Calculated properties

GdAgPb [P63/mmc], on the lattice of GdCuPb by PBEsol -> magnetic moment 2.4 μ_B/atom
Mg3SSeTe [P3m1, no. 156] by SevenNet-0 (machine-learned potential) -> incompressibility 44 GPa
W3MnCo4P4 [Pm, no. 6] by MACE-MPA-0 (machine-learned potential) -> polycrystalline shear modulus in the Voigt-Reuss-Hill approximation 107.5 GPa, Young's modulus (Voigt–Reuss–Hill average) 275.9 GPa, νH 0.284, isotropic aggregate VP 5.595 km s⁻¹, vt (polycrystal) 3.074 km s⁻¹, elastic Debye temperature θD 448.7 K
3R-cuprous aluminate by WC -> mean atomic volume 10 Å³/atom [expt.: volume 10.04 Å³/atom (diffraction)]
Mn2GaAlGe2 [P4mm], -0.8% biaxial strain in the (110) plane by LDA -> magnetic moment 0.5 μ_B/atom
hafnium diselenide (HfSe2) [P21/c, no. 14] by HSE06@PBE -> theoretical lowest direct band-gap energy E_dir 1.692 eV [expt.: HfSe2 (1T, P-3m1): smallest direct gap 2.02 eV (reflectivity)]
La4BiSb3 [Pm-3m, no. 221], -2.25% strain applied along the [001] axis by PBE+D3(BJ) -> mean atomic volume 34 Å³/atom
zinc-blende GaN [F-43m], +3% biaxial strain in the (110) plane, other dimensions held by r²SCAN -> directional harmonic mean hole mass ⟨1/mh*⟩⁻¹ 0.342 mₑ, energy relative to the unstrained structure 28.98 meV atom⁻¹, ⟨σ∥⟩ (tension positive) 12.76 GPa [expt.: unstrained GaN (phase not stated): hole mass 0.6 m_e (4 K)]
delafossite AuAlO2 [R-3m, no. 166] by PBE -> lattice parameter a 2.868 Å, length of lattice vector c 19.05 Å, density ρ 9.395 g/cm^3, avg. NN distance rNN 2.129 Å
Sc2Ge2Se5, two-dimensional (2D) nanosheet, isotropic in-plane strain of +2% by LDA -> theoretical lowest direct band-gap energy E_dir 0.763 eV
PbSnTe2 [P4/mmm], +1.5% uniaxial strain along [100] by revPBE -> theoretical band gap 0.0 eV
Ni2InSn [Fm-3m, no. 225] by PBE -> density ρ 9.139 g/cm^3, avg. NN distance rNN 2.746 Å, lattice parameter a 6.342 Å, avg. NN distance at the Sn site (14 neighbors) 2.928 Å
ZrSi [Cmmm] by PBEsol -> mean atomic volume 17 Å³/atom [expt.: ZrSi (Cmcm): volume 17.49 Å³/atom (diffraction)]
ordered Ta0.5Nb0.5P [P-6m2, no. 187] by PET-OMat-S (machine-learned potential) (remark: without LO-TO splitting) -> highest optical phonon frequency at Γ 407 cm^-1
wurtzite cuprous chloride [P63mc, no. 186] by PBE -> me* 0.19 mₑ [expt.: CuCl (γ, F-43m): electron mass 0.415 m_e]
Ba2SnTiO6 [Amm2, no. 38], ε_biax = +0.5% in the (001) plane by PET-MAD-S 1.6 (machine-learned potential) -> mean atomic volume 14 Å³/atom